DFT results

formula & symmetry & measured & method & result \\
\hline
tetragonal AuIn$_5$Te$_8$ & P-42m & AuIn5Te8 (alloy, P-42c): band gap 0.77 eV (UV-vis absorption) & r2SCAN+rVV10 & calculated VBM–CBM gap 0.57 eV \\
Li2SnSe2Cl2 & P-3m1 & - & r²SCAN & net spin moment 0.00 μB/atom \\
cubic TmMgS$_2$ & Fd-3m & - & r2SCAN, from the optical spectrum & intraband plasma frequency 3.74 eV \\
orthorhombic Si$_3$O$_6$S & Cmm2 & - & G0W0 with the Bethe-Salpeter equation (from r2SCAN) & calculated G0W0+BSE optical gap 1.34 eV; lowest zero-momentum exciton energy E$_X$ (G0W0/BSE) 1.39 eV; binding energy E$_b$ of the lowest singlet exciton (G₀W₀ bands) 2.44 eV \\